{"formula": "Co6NiGe4", "sg": "P3m1", "xc": "optB86b-vdW", "ΔEf [eV per atom]": -0.14}
{"formula": "Zr6FeHg5", "sg": "Immm", "xc": "r2SCAN meta-GGA", "ΔEf [eV per atom]": -0.14}
{"formula": "RuNiAl", "sg": "Cmcm", "xc": "DFT (PBEsol)", "ΔEf [eV per atom]": -0.25}
{"formula": "Ba3NiN2O", "sg": "P4/mmm", "xc": "DFT-LDA", "remark": "doubtful: it includes the strain energy of another functional's geometry", "ΔEf [eV per atom]": -1.43}
{"formula": "SiSe2", "sg": "P63/mmc", "xc": "HSE06+D3(BJ)", "remark": "doubtful: it includes the strain energy of another functional's geometry", "ΔEf [eV per atom]": 0.09, "measured": "SiSe2 (phase not stated): formation enthalpy -177.6 kJ/mol (single crystal, 298.15 K, fluorine combustion calorimetry)"}
{"formula": "Ba2Bi2S7", "sg": "Imma", "xc": "DFT (PBEsol)", "ΔEf [eV per atom]": -0.79}
{"formula": "TaNbAs2", "sg": "Imm2", "xc": "PET-OMat-S (machine-learned potential)", "ΔEf [eV per atom]": -0.59}
{"formula": "Mg2Ta2O7", "sg": "Fd-3m", "xc": "SCAN", "ΔEf [eV per atom]": -2.95}
{"formula": "Sr4PSbICl", "sg": "P-1", "case": "P-1 ordered phase", "xc": "SG4", "remark": "doubtful: it includes the strain energy of another functional's geometry", "ΔEf [eV per atom]": -1.42}
{"formula": "Pb3VN3", "sg": "Cmcm", "xc": "r2SCAN meta-GGA", "remark": "doubtful", "ΔEf [eV per atom]": 0.14}
{"formula": "auricupride (AuCu3)", "xc": "RPA@r2SCAN", "remark": "doubtful: it includes the strain energy of another functional's geometry", "ΔEf [eV per atom]": -0.06, "measured": "formation enthalpy -28.45 kJ/mol, or -0.07372 eV/atom (quoted from Orr)"}
{"formula": "NiLi2Mn2O6", "sg": "R3", "xc": "HSE06 hybrid DFT", "remark": "doubtful: it includes the strain energy of another functional's geometry", "ΔEf [eV per atom]": -1.80}
{"formula": "CuAlS2", "sg": "P6_3/mmc", "xc": "DFT (PBEsol)", "ΔEf [eV per atom]": -0.73}
{"formula": "PbMg2As2O8", "sg": "R-3", "xc": "r2SCAN meta-GGA", "ΔEf [eV per atom]": -2.00}
{"formula": "LaAg2Sn2", "sg": "I4/mmm", "xc": "PET-MAD-S 1.6 (machine-learned potential)", "ΔEf [eV per atom]": -0.46}
{"formula": "NbRuFeIn", "sg": "F-43m", "xc": "r2SCAN meta-GGA", "ΔEf [eV per atom]": -0.06}
{"formula": "Hf2PdNiSi4", "sg": "Pm", "xc": "PET-OMat-S (machine-learned potential)", "ΔEf [eV per atom]": -0.43}
{"formula": "Ti2AlO", "sg": "P6_3/mmc", "xc": "DFT (PBEsol)", "ΔEf [eV per atom]": -1.56}
{"formula": "In5AlP3Sb3", "sg": "P3m1", "xc": "r2SCAN+D3(BJ)", "remark": "doubtful: it includes the strain energy of another functional's geometry", "ΔEf [eV per atom]": -0.25}
{"formula": "Ga5Al3As8", "sg": "R3m", "xc": "r2SCAN meta-GGA", "ΔEf [eV per atom]": -0.52}
{"formula": "CrN", "sg": "P6_3/mmc", "xc": "TPSS", "remark": "doubtful: it includes the strain energy of another functional's geometry", "ΔEf [eV per atom]": -0.52, "measured": "CrN (face centred cubic, Fm-3m): formation enthalpy -125 kJ/mol"}
{"formula": "Ru3RhPt2", "sg": "P3m1", "xc": "HSE06 hybrid DFT", "ΔEf [eV per atom]": 0.00}
{"formula": "In8Bi2AsP3", "sg": "Pm", "xc": "HSE06 hybrid DFT", "remark": "doubtful: it includes the strain energy of another functional's geometry", "ΔEf [eV per atom]": -0.04}
{"formula": "Pd4In3", "sg": "R-3", "xc": "HSE06 hybrid DFT", "ΔEf [eV per atom]": -0.72}
{"formula": "MnPt3", "sg": "P4/mmm", "xc": "rSCAN", "remark": "not the ground state", "ΔEf [eV per atom]": -0.37}
{"formula": "Pd6In2SnSb", "sg": "P-6m2", "xc": "GAM", "ΔEf [eV per atom]": -0.39}
{"formula": "In5GaN3Sb3", "sg": "Pmm2", "xc": "SevenNet-l3i5 (machine-learned potential)", "ΔEf [eV per atom]": 0.19}
{"formula": "ZrPtSb", "sg": "Pnma", "xc": "HSE06 hybrid DFT", "ΔEf [eV per atom]": -0.95}
{"formula": "La4In2O", "sg": "I4/mmm", "xc": "r2SCAN meta-GGA", "ΔEf [eV per atom]": -1.25}
{"formula": "RbAgSiF6", "sg": "P312", "xc": "PBEsol+D3(BJ)", "ΔEf [eV per atom]": -2.63}
{"formula": "K2NiCl4", "sg": "I4/mmm", "xc": "DFT (PBEsol)", "remark": "doubtful", "ΔEf [eV per atom]": -1.40}
{"formula": "Ba3La6CoCu2", "sg": "P-31m", "case": "P-31m chemical order, 33% hetero-pairs", "xc": "r2SCAN meta-GGA", "ΔEf [eV per atom]": 0.08}